Calculated properties

crystal; symmetry; system; theory; remark; volume [A^3/atom]; experiment
monoclinic LiGaS2 (lithium gallium disulfide); No. 4; -; PET-OMAD-S+D3(BJ) (machine-learned potential); -; 19.1; LiGaS2 (Pna21): volume = 20.01 Å³/atom (diffraction)
trigonal BeCd3S3Se; No. 156; -; GGA-PBEsol; -; 22.7; -
Ga4SbP3As2; Cm; -1% biaxial strain in the (001) plane; SevenNet-0 (machine-learned potential); doubtful: it relaxed to a cell whose proportions differ from the given one's by over 8%; 22.9; -
cubic columbium carbide; -; -; CHGNet 0.3.0 (machine-learned potential); -; 11.4; volume = 11.16 Å³/atom (diffraction)
monoclinic Ge2Sb2SeTe4; No. 8; -1.5% equibiaxial strain in (010); GGA-PBEsol; -; 28.3; -
monoclinic Re4S2SeTe5; No. 6; -; rev-vdW-DF2; -; 22.5; -
orthorhombic W2O3Se3; No. 65; -; PET-OMAD-S (machine-learned potential); -; 20.2; -
trigonal Ge7C; No. 156; +0.8% equibiaxial strain in (0001); r²SCAN; -; 20.4; -
monoclinic Al2Ga3As2Sb3; No. 8; -; GGA-PBEsol; -; 26.3; -
monoclinic Hg2Mg2Se3Te; No. 6; -; MACE-MPA-0 (machine-learned potential); -; 30.6; -
zinc blende cadmium(II) telluride; No. 216; +1% equibiaxial strain in (111); bond-order (force field); -; 34.5; unstrained CdTe (F-43m): volume = 34.01 Å³/atom (diffraction)
beta-zirconium chloronitride; -; at 3 GPa; vdW-DF-cx; -; 16.2; ZrNCl (R-3m) at ambient pressure: volume = 17.29 Å³/atom (diffraction)